Simulation summary

| Crystal | Space group | Case | Method | Remark | Result | observed |
|---|---|---|---|---|---|---|
| GeHfO4 | No. 187 | - | LAK | - | calculated Eg 4.68 eV | - |
| α-PbO2-type SnO2 | Pbcn | - | GLLB-SC | doubtful | harmonic mean of the directional hole effective masses 1.738 m_e | - |
| SiGe | No. 156 | -1% [1-100] uniaxial strain | r2SCAN+rVV10 | - | calculated Eg 0.57 eV | Si0.5Ge0.5 (alloy, amorphous): optical gap = 1.43 eV (film, hydrogenated a-Si,Ge:H, about 50 at.% Ge, magnetron sputtered, Tauc plot) |
| Zn5CdS5Se | No. 156 | - | revPBE+D3(BJ) | - | me* 0.16 m_e | - |
| AlGaInP3 | No. 156 | - | DFT (PBE) | - | harmonic mean of the directional hole effective masses 0.239 m_e; isotropic shear modulus μ (Hill approximation) 41.20 GPa; Hill-averaged Young's modulus 103.7 GPa; C11 132.8 GPa; C12 43.58 GPa | - |
| hexagonal-diamond Ge | - | pressure: 1.5 GPa | DFT (PBE) | doubtful: it includes the strain energy of another functional's geometry | relative enthalpy ΔH (vs. diamond structure) 15.59 meV per atom | - |
| 1T-VTe2 | P-3m1 | - | DFT (PBEsol) | - | mean density of states in a window of roughly ±0.2 eV centred on EF 0.737 states/eV per atom; average Fermi velocity 3.164 10⁵ m/s; electron spin polarization in an energy window around EF -0.53 %; largest on-site spin moment 0.556 μ_B | - |
| GeSi6 | R3m | +1% biaxial strain in the (0001) plane | GFN1-xTB (tight binding) | - | calculated minimum direct energy gap 1.025 eV | - |
| cubic perovskite NbNaO3 | - | - | vdW-DF-C09 | doubtful | me* 0.38 m_e | - |
| Ba3B2As4 | No. 19 | pressure: 4 GPa | DFT-LDA | - | calculated Eg 0.77 eV | - |
| MgKSb | No. 129 | under biaxial strain of -4.5% in the (001) plane, other dimensions fixed | DFT-LDA | - | harmonic mean of the directional hole effective masses 0.447 m_e; E_strain 30.16 meV per atom; mean in-plane normal stress in the tension-positive convention -3.966 GPa | - |
| Cd5SSe2Te2 | No. 44 | - | MS2 | - | formation energy from the elements -0.49 eV atom⁻¹ | - |
| VTaC2 | No. 166 | - | DFT (PBE) | - | mean density of states in a window of roughly ±0.2 eV centred on EF 0.394 states/eV per atom; average Fermi velocity 5.023 10⁵ m/s | - |
| Ni2PdCoFe6 | No. 99 | - | DFT (PBEsol) | - | mean density of states in a window of roughly ±0.2 eV centred on EF 0.934 states/eV per atom; electron spin polarization in an energy window around EF -45.85 %; largest on-site spin moment 2.758 μ_B | - |
| InGaO3 | No. 161 | (0001) biaxial strain, ε = -1.5% | DFT (PBE) | - | strain perpendicular to the (0001) plane 1.252 % | - |
| Ga2Al2SiO8 | Cm | +1.5% biaxial strain in the (001) plane | r2SCAN meta-GGA | - | me* 0.37 m_e | - |
| Ga3PSb2 | No. 156 | keeping the In3PSb2 lattice | r2SCAN meta-GGA | - | calculated Eg 0.00 eV | - |
| Ni3Co4Fe7 | No. 6 | applied [001]–[010] shear of +0.75% | DFT (PBEsol) | - | mean density of states in a window of roughly ±0.4 eV centred on EF 1.127 states/eV per atom; electron spin polarization in an energy window around EF -27.96 %; largest on-site spin moment 2.529 μ_B; E_strain 0.243 meV per atom; shear stress 0.978 GPa | - |
| wurtzite CdTe | - | +0.5% [1-100] uniaxial strain | DFT (PBEsol) | - | me* 0.06 m_e | unstrained CdTe (zincblende, F-43m): electron mass = 0.11 m_e (300 K) |
| stishovite (SiO2) | - | - | DFT (PBE) | doubtful: it includes the strain energy of another functional's geometry | ΔE relative to Cmce 158.4 meV per atom | - |
| TiSi4C5 | No. 160 | (0001) biaxial strain, ε = -1% | DFT (PBEsol) | - | calculated minimum direct energy gap 1.385 eV | - |
| LuNbO4 | P-4m2 | at 5 GPa | HSE06 hybrid DFT | - | calculated Eg 2.95 eV | - |
| Ga2Ni3MnW2 | No. 224 | - | DFT (PBE) | - | magnetic moment 0.00 μB/atom | - |
| CuLiS | No. 194 | - | PBE+D3 | - | harmonic mean of the directional hole effective masses 0.299 m_e | - |
| InZr2C MAX phase | - | -3% [0001] uniaxial strain | WC | - | mean density of states in a window of roughly ±0.2 eV centred on EF 0.309 states/eV per atom | - |
| MnCuAs | No. 25 | under biaxial strain of +1% in the (001) plane, other dimensions fixed | DFT (PBEsol) | - | magnetic moment 0.99 μB/atom | - |
| Ca2CoOsO6 | P21/c | - | PBE+U | - | unit cell dimension a 5.407 Å; b lattice parameter 5.646 Å; unit-cell parameter c 9.403 Å; conventional-cell β 124.9 ° | a = 5.392, b = 5.556 Å (300 K, neutron powder diffraction, on the paper's own axes) |
| ZnTa3 | No. 25 | - | LDA (VWN) | - | calculated Eg 0.00 eV | - |
| TiZrBa2O6 | No. 225 | - | SCAN | - | formation energy from the elements -3.59 eV atom⁻¹ | - |
| kesterite SnNiCu2S4 | - | under biaxial strain of -2.25% in the (001) plane, other dimensions fixed | DFT (PBEsol) | - | magnetic moment 0.00 μB/atom | - |
| Sn3Si3C4Ge2 | No. 156 | pressure: 20 GPa | PET-MAD-S 1.6 (machine-learned potential) | - | cell volume per atom 14.2 A^3/atom | - |
| CuAuNa4P2 | No. 12 | - | DFT (PBE) | doubtful | me* 0.23 m_e | - |